Calculated properties

According to DFT-r2SCAN, Tb3Ni6Sn5 (No. 71) has a bulk modulus B0 of 112 GPa.
According to DFT-r2SCAN, strontium selenate (No. 88) has a shear modulus of elasticity of 35 GPa and a Young's modulus E of 92 GPa.
According to DFT-r2SCAN, BaSr2Sb2O8 (R-3m) has an E_form of -2.32 eV per atom.
According to AMSET (on r2SCAN's bands), RbLiHgS2 (No. 119) has an electron drift mobility in the PV cell of 52.8 cm² V⁻¹ s⁻¹ and a hole mobility (μh) of the cell's absorber of 6.6 cm² V⁻¹ s⁻¹.
According to DFT-r2SCAN, Sc2Ni2Sn (No. 127) has an average volume per atom of 16.8 Å3/atom. As measured, it has a volume of 17.00 Å³/atom (diffraction).
According to DFT-HSE06, B1 yttrium phosphide has a theoretical bandgap energy of 0.00 eV. In the lab, YP (Fm-3m) shows a band gap of 1.0 eV.
According to DFT-r2SCAN, SrAg3Sb2 (No. 164) has an average volume per atom of 24.7 Å3/atom.
According to r2SCAN+U, Ca2Fe7O11 (No. 12) has a highest magnetic moment on any atom of 3.88 μB, a spontaneous magnetization of 0.00 T and an energy of the lowest non-ferromagnetic order relative to the ferromagnetic state of -89 meV per magnetic atom.
According to G0W0 from r2SCAN, Cd2Si2As3P (No. 5) has a minimum over k of Ec(k) − Ev(k) in r2SCAN-based G0W0 of 1.81 eV and a G₀W₀/r²SCAN gap difference Eg(direct) − Eg(fundamental) of 0.00 eV.
According to r2SCAN+U+rVV10, NaMn5Cl12 (No. 12) has a bulk modulus B0 of 23 GPa.
According to DFT-r2SCAN, orthorhombic MnCoSi (Pnma) has an average volume per atom of 12.0 Å3/atom. When it is measured, the volume is 12.27 Å³/atom (diffraction).
At the r2SCAN+rVV10 level, antifluorite sodium sulfide shows an average volume per atom of 22.7 Å3/atom. When it is measured, the volume is 23.39 Å³/atom (diffraction).
At the DFT-r2SCAN level, Fe3B4 (No. 71) shows a total magnetic moment per atom of 0.00 μ_B/atom.
At the r2SCAN+rVV10 level, BiInS2 (No. 11) shows a crystallographic density Dx of 6.24 g/cm³, an E_compound − E_competing phases of 26 meV/atom, a cohesion energy of 3.37 eV per atom and a Fermi-level density of states of 0.13 per eV per atom.
At the r2SCAN+U level, Cu5O2(AsO4)2 (P-1) shows a shear modulus of elasticity of 40 GPa and a Young's modulus E of 101 GPa.
According to DFT-r2SCAN, LiCo2Ni5 (No. 42) has a highest magnetic moment on any atom of 2.01 μB, a spontaneous magnetization of 0.97 T, a magnitude of the spin polarization at the Fermi level of 62 % and an energy of the lowest non-ferromagnetic order relative to the ferromagnetic state of 68 meV per magnetic atom.